When AgAl (Cmmm) is calculated with DFT-PBE, the formation energy is 0.00 eV per atom.
When C3NbTa2 (Amm2) is calculated with DFT-PBEsol, the density of states within about 0.2 eV of the Fermi level is 0.798 states/eV per atom.
When cubic GeTe is calculated with CHGNet 0.3.0 (machine-learned potential), the longitudinal speed of sound in a polycrystal is 2.896 km/s, the transverse speed of sound in a polycrystal is 0.885 km/s and the elastic Debye temperature is 99.82 K. Measurements on GeTe (R3m) find a longitudinal speed of sound of 3.3 km/s (polycrystal, resonant ultrasound spectroscopy), a transverse speed of sound of 1.74 km/s (polycrystal, 300 K, resonant ultrasound) and a Debye temperature of 166 K (calorimetric, low-temperature limit).
We ran DFT-PBEsol on FeNi6Pt (P4/mmm) (+1% biaxial strain in the (110) plane, other dimensions held) and found that its calculated band gap is 0.00 eV.
When LaBi2O4Br (P4/mmm) is calculated with DFT-PBE, the density is 7.626 g/cm³, the mean distance to the nearest neighbour is 2.466 Å, the lattice constant a is 4.008 Å, the lattice constant c is 9.498 Å and the mean distance from the La site to its 8 nearest neighbours is 2.510 Å.
When Mg3HgSTe3 (Pmm2) is calculated with DFT-PBE (remark: doubtful: it includes the strain energy of another functional's geometry), the formation energy is -0.75 eV per atom.
When rock-salt BaO (Fm-3m) is calculated with HSE06@PBE, the calculated smallest direct gap is 3.497 eV. Experiment gives BaO (Fm-3m) a smallest direct gap of 3.98 eV (NaCl type, single crystal, 2 K, direct gap at X point).
When CSiTaW (C2/m) (+2.4% biaxial strain in the (001) plane, other dimensions held) is calculated with SCAN, the density of states within about 0.2 eV of the Fermi level is 0.356 states/eV per atom, the energy relative to the unstrained cell is 27.11 meV/atom and the mean in-plane stress, positive in tension is 13.51 GPa.
We ran TASK on antifluorite Br6K2Pt (+2.4% shear strain between [110] and [001]) and found that its hole mass (harmonic mean over directions) is 1.220 m_e.
When LiMnO2 (Pmmn) is calculated with DFT (r2SCAN), the largest spin moment on one atom is 3.602 μB. Experiment gives it an ordered moment of 3.69 μB (for Mn, at 11 K, by neutron diffraction, on a powder).
When AsIn5N2P2 (I-4m2) (+1% biaxial strain in the (001) plane) is calculated with PET-OMAD-S (machine-learned potential), the volume is 21.7 Å³ per atom.
When fluorite-type CoSi2 (Fm-3m) is calculated with PET-OMat-S (machine-learned potential), the shear modulus (Hill average) is 79.50 GPa, the Young's modulus (Hill average) is 207.6 GPa, the elastic constant C11 is 253.6 GPa, the elastic constant C12 is 139.9 GPa and the elastic constant C44 is 99.53 GPa. When it is measured, the Young's modulus is 160 GPa, the C11 is 225 GPa (single crystal, 298 K, ultrasonic), the C12 is 138 GPa (single crystal, 298 K, ultrasonic) and the C44 is 84 GPa (single crystal, 298 K, ultrasonic).